formula  symmetry  system  theory  remark  result  experimental value
(001)-oriented fcc Co surface  -  19.1 Å film  DFT (LDA)  doubtful: it includes the strain energy of another functional's geometry  surface formation energy 3.16 J/m²  Co (Fm-3m): mean surface energy = 1.95 J/m² (solid at melting point)
SiSn  F-43m  neutral silicon vacancy defect, 32-atom cell  PW91  doubtful: the moment doesn't fit the electron count, so bands are partly filled on this k-mesh  total spin moment ms of the cell 0.571 Bohr magnetons; largest local magnetic moment (spin contribution) 0.064 Bohr magnetons  -
PdSeS  P2_1/c  neutral palladium-on-selenium antisite, 24-atom cell, from the pure elements  DFT (LDA)  doubtful: it includes the strain energy of another functional's geometry  formation energy 1.85 eV  -
Sn6Ge3Si5  P1  neutral Sn vacancy (site 6 of 6), 28-atom cell, from the pure elements  DFT (r2SCAN)  -  formation energy 1.29 eV  -
Ge3Si11  Cm  neutral silicon vacancy defect (site 10 of 11), 56-atom cell  DFT (r2SCAN)  -  calculated E_gap (HOMO-LUMO) 0.000 eV  -
Sb2Te3  R-3m  sheet, 2 layers  hybrid DFT (HSE06)  -  electron affinity (EA) 4.26 eV  -
rock-salt CaO  Fm-3m  (110) surface, 6.8 Å film  PBE0@PBE  -  calculated smallest direct gap 4.378 eV  bulk CaO (NaCl type, Fm-3m): smallest direct gap = 6.88 eV (single crystal, 2 K, direct gap at X point)
Lu2Si4TaNbO16  P-4m2  -  HSE06@PBE  -  calculated width of the largest electronic gap close to EF 4.790 eV; calculated E_gap (HOMO-LUMO) 4.790 eV  -
(110)-oriented TiNbSi4 surface  F222  6.3 Å film  DFT (PBE)  -  average DOS within approximately ±0.2 eV of the Fermi level 0.629 states/eV per atom  -
3R-MoS2  R3m  sheet, 2 layers  LDA (VWN)  -  hole effective mass (harmonic mean over directions) 0.979 m_e  -
SiGe5C6  P31m  (10-10) surface, 4.8 Å film  hybrid DFT (HSE06)  -  calculated energy gap 0.59 eV  -
(010)-oriented YSc5N6 surface  Cmmm  6.8 Å film  DFT (r2SCAN)  -  electron affinity (EA) 3.23 eV  -
Sr2NbTiO6  P4/mmm  neutral O vacancy (next to 2 Nb), 30-atom cell, from the pure elements  DFT (PBEsol)  -  formation energy 6.31 eV  -
Zn2SnGeO6  R3  neutral germanium-on-zinc antisite (site 1 of 2), 40-atom cell, from the pure elements  PBE+rVV10L  doubtful: it includes the strain energy of another functional's geometry  formation energy 1.80 eV  -
γ-CuTi-type TiAg  -  -  SevenNet-0 (machine-learned potential)  -  E_f -0.11 eV/atom  formation enthalpy = -3.199 kJ/mol (powder, direct synthesis calorimetry)
ZrTiN2O  Cc  -  DFT (LDA)  -  calculated width of the largest electronic gap close to EF 1.573 eV; calculated E_gap (HOMO-LUMO) 1.573 eV  -
V6GaSi  Pm-3  copper-for-gallium substitution, 1 in 4  DFT (PBEsol)  -  lattice constant a 4.693 Å; average nearest-neighbor distance at the 12-coordinate dopant site 2.627 Å; ΔV_atom/V_atom -0.573 %  -
Al2SeS  P-6m2  carbon-for-aluminum substitution (next to 1 Al and 3 S), 1 in 16  DFT (LDA)  doubtful  total spin moment ms of the cell 0.000 Bohr magnetons; largest local magnetic moment (spin contribution) 0.000 Bohr magnetons  -
Bi4S3Se3  Pm  -  DFT (LDA)  -  effective mass of electrons 0.58 m_e  -
(11-20)-oriented SiC surface  R-3m  4.6 Å film  DFT (r2SCAN)  -  calculated energy gap 0.00 eV  bulk SiC (α, P63mc): band gap = 2.9 eV (indirect, approximate)
(11-20)-oriented AlCu surface  P-6m2  8.4 Å film  PET-MAD-S 1.6 (machine-learned potential)  -  surface formation energy 1.34 J/m²  -
Fe7Co5Pt2  Cmmm  -  DFT (PBE)  -  average DOS within approximately ±0.4 eV of the Fermi level 0.773 states/eV per atom; spin polarization P close to the Fermi level -54.41 %; largest local magnetic moment (spin contribution) 2.900 Bohr magnetons  -
Cu2NiSn  Cmcm  -  MACE-MPA-0 (machine-learned potential)  -  atomic volume 13.8 Å³/atom  Cu2NiSn (Fm-3m): volume = 13.26 Å³/atom (diffraction)
Nb2VSn  Ama2  -  AM05  -  E_f -0.16 eV/atom  -